Calculated properties

When Li2NbOCl4 (C2/m) is calculated with r2SCAN+rVV10, the net magnetic moment μ is 0.0 Bohr magnetons per atom.

We ran r2SCAN+rVV10 on Cs3Te (I-42m) and found that its net magnetic moment μ is 0.1 Bohr magnetons per atom.

We ran r2SCAN+rVV10 on monoclinic RDP (P2_1/m) and found that its net magnetic moment μ is 0.0 Bohr magnetons per atom.

We ran r2SCAN meta-GGA on BaB5C (P4mm) and found that its net magnetic moment μ is 0.0 Bohr magnetons per atom.

When FeGe (iron monogermanide) (C2/m) is calculated with r2SCAN meta-GGA, the net magnetic moment μ is 1.1 Bohr magnetons per atom. In experiments on FeGe (cubic B20, P213), the saturation moment per atom is 0.5 μB.

We ran r2SCAN meta-GGA on GaNd3O6 (Cmc2_1) (remark: 4f moments left out) and found that its net magnetic moment μ is 0.0 Bohr magnetons per atom.

We ran DFT (PBE) on PdIr2OsCe2 (C2/m) and found that its net magnetic moment μ is 0.0 Bohr magnetons per atom.

We ran r2SCAN meta-GGA on Sc3Ti2N5 (I4/mmm) and found that its net magnetic moment μ is 0.0 Bohr magnetons per atom.

We ran r2SCAN meta-GGA on SnCa4SeS4 (I4/m) and found that its net magnetic moment μ is 0.0 Bohr magnetons per atom.

We ran r2SCAN meta-GGA on Sc3TaC2 (R-3m) (remark: the magnetic order is undecided) and found that its net magnetic moment μ is 0.0 Bohr magnetons per atom.

We ran r2SCAN meta-GGA on BeTe (beryllium telluride) (P6_3mc) and found that its net magnetic moment μ is 0.0 Bohr magnetons per atom.

We ran r2SCAN meta-GGA on CuBaSi (P6_3/mmc) and found that its net magnetic moment μ is 0.0 Bohr magnetons per atom.